Calculated properties

According to r2SCAN, from the Fermi surface, Mg3Cd [P63/mmc] has a mean free-carrier plasma frequency ωpl of 5.98 eV. According to r2SCAN, from the Fermi surface, Nb4NiSi [P4/mcc, No. 124] has a mean free-carrier plasma frequency ωpl of 2.66 eV. At the r2SCAN, from the Fermi surface level, ThPt2Si2 [P4/nmm, No. 129] shows a mean free-carrier plasma frequency ωpl of 4.06 eV. According to r2SCAN, from the Fermi surface, MnP-type PtSi has a mean free-carrier plasma frequency ωpl of 4.84 eV. In experiments on PtSi (Pnma), the plasma energy is 3.69 eV (film, IR ellipsometry).